Calculated properties

TiAl intermetallic in R-3m by HISS → calculated E<sub>g</sub> 0.00 eV [expt.: TiAl (P4/mmm): band gap 0 eV (metallic, no gap)]
niobium gallium carbide (Nb<sub>3</sub>Ga<sub>2</sub>C) in P4<sub>1</sub>32, (001)-oriented surface, 7.0 Å film by r2SCAN meta-GGA → work function Φ 3.86 eV
Ca<sub>6</sub>Mg<sub>5</sub>Al intermetallic in C2/m, Zn-for-Mg substitution (Zn<sub>Mg</sub>) (site 1 of 3), 1 in 10 by DFT-LDA → mean density of states in a window of roughly ±0.4 eV centred on E<sub>F</sub> 0.737 states/eV per atom
lead tin sulfide (Pb<sub>2</sub>SnS<sub>3</sub>) in Pmmn, (110)-oriented surface, 11.7 Å film by GGA-PBEsol → ionization potential 4.43 eV
In5GaSb6 in Cm, Bi substituting for Sb (site 4 of 6), 1 in 18 by r2SCAN meta-GGA → cell parameter a 15.25 angstrom, cell length b 4.589 angstrom, c 13.03 angstrom, average bond length at the dopant site (4 nearest neighbors) 2.884 angstrom, change in average atomic volume 0.497 %
Hf<sub>3</sub>ZrC<sub>3</sub>N in Cm, neutral vacant C site (Va<sub>C</sub>) (site 3 of 6), 48-atom cell, from the pure elements by GGA-PBEsol (remark: doubtful: it relaxed to a cell whose proportions differ from the given one's by over 8%) → formation energy 1.58 eV
ordered Mg<sub>0.75</sub>Cd<sub>0.25</sub>S in P-43m, Tl-for-Cd substitution (Tl<sub>Cd</sub>), 1 in 8 by HSE06 hybrid DFT → calculated widest band gap in the vicinity of the Fermi level 1.899 eV, calculated HOMO-LUMO energy gap ΔE<sub>HL</sub> 0.712 eV, total magnetization of the cell 1 μB, largest on-site spin moment 0.240 μB
Sc2IrCoGa4 in Amm2 by PET-OMat-S (machine-learned potential) (remark: without LO-TO splitting) → maximum zone-center phonon frequency (no LO-TO splitting) 237 cm⁻¹
YHBrI in P-3m1, sheet, 2 layers by rVV10 → electron affinity χ 3.15 eV
Ti3MoIr in Cmcm, (001) surface, 6.6 Å film by r2SCAN meta-GGA → mean density of states in a window of roughly ±0.2 eV centred on E<sub>F</sub> 0.885 states/eV per atom
zirconium aluminum oxide (Zr<sub>3</sub>Al<sub>2</sub>O) in P4<sub>1</sub>32 by WC → mean density of states in a window of roughly ±0.4 eV centred on E<sub>F</sub> 0.511 states/eV per atom
Ta<sub>5</sub>W<sub>4</sub>Pt intermetallic in P4/mmm by EAM (force field) (remark: without LO-TO splitting) → maximum zone-center phonon frequency (no LO-TO splitting) 175 cm⁻¹
manganese nitride (Mn<sub>3</sub>N<sub>2</sub>) in P4/mmm, C-for-N substitution (C<sub>N</sub>), 1 in 16 by PBEsol+DMFT → largest screened d-shell local moment in the paramagnetic phase 4.173 μB, max. instantaneous d moment 4.282 μB
Be<sub>3</sub>Zn<sub>3</sub>SeTe<sub>5</sub> in P3m1, B-for-Be substitution (B<sub>Be</sub>) (site 1 of 3), 1 in 9 by PBEsol+D3(BJ) (remark: doubtful) → total magnetization of the cell 0.369 μB, largest on-site spin moment 0.031 μB
manganese ruthenium arsenide (MnRu<sub>2</sub>As) in Fm-3m, Fe-for-Ru substitution (Fe<sub>Ru</sub>), 1 in 16 by GGA-PBEsol → ΔE<sub>sub</sub> 0.04 eV
Sn<sub>4</sub>PbGe<sub>3</sub>Se<sub>2</sub>Te<sub>6</sub> in Pm by PET-MAD-S 1.6 (machine-learned potential) → V/N 30.4 Å3/atom
Mn<sub>5</sub>Al intermetallic in Cmmm by GGA-PBEsol (remark: without LO-TO splitting) → maximum zone-center phonon frequency (no LO-TO splitting) 389 cm⁻¹
hafnium cobalt germanide (HfCoGe) in Pnma by GGA-PBEsol → V/N 14.7 Å3/atom
In<sub>8</sub>Al<sub>4</sub>P<sub>6</sub>SbAs<sub>5</sub> in Cm by r2SCAN meta-GGA → average distance from As to its 4 nearest neighbors 2.582 angstrom, average distance from Sb to its 4 nearest neighbors 2.729 angstrom
VRh intermetallic in Cmmm, (100)-oriented surface, 17.3 Å film by HISS → calculated E<sub>g</sub> 0.00 eV
BaRh2Si2 in P21/c, (010) surface, 6.6 Å film by r2SCAN meta-GGA → work function Φ 3.46 eV
cubic InN, Au-for-In substitution (Au<sub>In</sub>), 1 in 27 by AM05 (remark: doubtful: it includes the strain energy of another functional's geometry) → ΔE<sub>sub</sub> 4.20 eV
Sc<sub>6</sub>Ir<sub>5</sub>Pt intermetallic in Cmmm by HSE06 hybrid DFT → calculated E<sub>g</sub> 0.00 eV
macedonite (PbTiO<sub>3</sub>), Ga-for-Pb substitution (Ga<sub>Pb</sub>), 16.7% Ga by GGA-PBEsol (remark: doubtful: two programs disagree under PBEsol) → largest on-site spin moment 0.367 μB
KNaTeBr<sub>6</sub> in P312, (11-20)-oriented surface, 7.3 Å film by DFT-LDA → ionization potential 6.63 eV
Ca<sub>5</sub>Au<sub>2</sub> intermetallic in P-1, Sr-for-Ca substitution (Sr<sub>Ca</sub>) (3-fold site), 1 in 20 by WC → mean density of states in a window of roughly ±0.4 eV centred on E<sub>F</sub> 0.815 states/eV per atom
Pt<sub>4</sub>Ag intermetallic in C2/m, (001)-oriented surface, 6.0 Å film by r2SCAN meta-GGA → surface energy σ 1.81 J/m^2
platinum palladium silicide (PtPdSi) in Pnma, neutral Pd on the Pt site (Pd<sub>Pt</sub>), 24-atom cell, from the pure elements by r²SCAN+SOC (remark: doubtful: it includes the strain energy of another functional's geometry) → formation energy 0.11 eV
Np<sub>4</sub>SO<sub>3</sub> in Pm-3m, Se-for-S substitution (Se<sub>S</sub>), 1 in 4 by GGA-PBEsol → cell parameter a 4.989 angstrom, average bond length at the dopant site (6 nearest neighbors) 2.552 angstrom, change in average atomic volume 1.710 %
BaZn<sub>2</sub>Al<sub>5</sub> intermetallic in Immm by HSE06 hybrid DFT (remark: doubtful: it includes the strain energy of another functional's geometry) → formation enthalpy -0.16 eV atom⁻¹
VPd<sub>4</sub>Cu<sub>3</sub> intermetallic in Pmma by r2SCAN meta-GGA → cell parameter a 8.665 angstrom, cell length b 5.563 angstrom, c 4.447 angstrom
cesium gallium selenide (CsGaSe<sub>2</sub>) in C2/c, Cl-for-Se substitution (Cl<sub>Se</sub>), 1 in 16 by GGA-PBEsol → ΔE<sub>sub</sub> 0.28 eV